Calculated properties

When a two-dimensional (2D) nanosheet of Sn$_{3}$HfSe$_{2}$S$_{6}$ is calculated with GGA-PBEsol, the valence band maximum below the vacuum level is 6.4 eV.
When Al2AsBi in R3m is calculated with DFT-LDA, the lattice parameter a is 4.215 Å, the lattice parameter c is 20.76 Å, the theoretical density is 5.269 g/cc, the nearest-neighbor distance averaged over all atoms is 2.522 Å and the minimum distance between any two atoms is 2.453 Å.
When collapsed tetragonal CaFe2As2 in I4/mmm is calculated with SevenNet-l3i5 (machine-learned potential), the volume is 17 A^3/atom.
We ran GGA-PBEsol on BaSrNb6O12 in R3m and found that its near-Fermi-level density of states (DOS, window half-width ≈ 0.4 eV) is 0.401 states/eV per atom and its excess enthalpy over a mechanical mixture of R3m SrNb$_{3}$O$_{6}$ and R3m BaNb$_{3}$O$_{6}$ is -4.845 meV atom⁻¹.
We ran GGA-PBE on an As substitutional on C (AsC) in CSi$_{3}$ in P$\bar{4}$m2, tetragonal (with 25% arsenic) and found that its near-Fermi-level density of states (DOS, window half-width ≈ 0.4 eV) is 0.159 states/eV per atom.
When ordered NaBr$_{0.5}$Cl$_{0.5}$ in P4/mmm, tetragonal is calculated with GGA-PBE, the Hill-averaged shear modulus G$_{H}$ is 12.74 GPa, the VRH-averaged elastic modulus E is 31.93 GPa, the Γ-point frequency of the computational cell's topmost phonon branch is 164.7 cm⁻¹, the excess enthalpy over a mechanical mixture of Fm$\bar{3}$m NaCl and Fm$\bar{3}$m NaBr is 11.47 meV atom⁻¹, the polycrystalline Poisson's ratio ν (Hill average) is 0.253 and the longitudinal wave velocity of the polycrystalline aggregate is 3.810 km/s.
When demicheleite-(I) (bismuth sulfide iodide) in Pnma, orthorhombic is calculated with r2SCAN+D3(BJ), the lattice parameter a is 8.598 Å, the cell length b is 4.173 Å and the lattice parameter c is 10.40 Å. Experimentally, it has a = 8.513, b = 4.176, c = 10.262 Å (powder X-ray diffraction, on the paper's own axes).
When a neutral Al-on-Sc antisite (site 1 of 2) in Sc2AlN3 in C2/m (36-atom cell, from the pure elements) is calculated with PET-MAD-S 1.6 (machine-learned potential), the defect formation energy is 1.7 eV.
When the (100) surface plane of Hf$_{3}$Ge$_{2}$ in P4/mbm, tetragonal (3.5 Å thick film) is calculated with DFT-LDA, the work function is 4.2 eV.
When the (010) surface plane of SnCa in Cmcm, orthorhombic (22.6 Å thick film) is calculated with DFT-LDA, the near-Fermi-level density of states (DOS, window half-width ≈ 0.2 eV) is 0.460 states/eV per atom.
When the (11-20) surface of Pb3C2Ge in P3m1 (4.0 Å film) is calculated with r2SCAN meta-GGA (remark: doubtful: it includes the strain energy of another functional's geometry), the surface energy is 0.6 J/m2.
When the (11$\bar{2}$0) surface plane of GaInNAs in P3m1, trigonal (3.8 Å thick film) is calculated with GGA-PBEsol, the surface energy is 0.5 J/m2.
We ran r2SCAN meta-GGA on cubic lanthanum dihydride and found that its lattice parameter a is 5.666 Å. Measurements on it find a = 5.667 Å (fluorite, X-ray diffraction).
We ran RPBE on the (100) surface plane of ordered AlP$_{0.2}$As$_{0.8}$ in Imm2, orthorhombic (8.0 Å thick film) and found that its electron affinity (EA) is 3.9 eV.
We ran GGA-PBE on the (11-20) surface of CdMnTe2 in P-3m1 (8.5 Å film) and found that its nearest-neighbor distance averaged over all atoms is 2.873 Å, its film thickness (nucleus to nucleus) is 8.246 Å and its minimum distance between any two atoms is 2.842 Å.
We ran RPBE on a two-dimensional (2D) nanosheet of ordered WTe$_{0.25}$S$_{1.75}$ (remark: doubtful: it includes the strain energy of another functional's geometry) and found that its formation enthalpy is -0.5 eV/atom.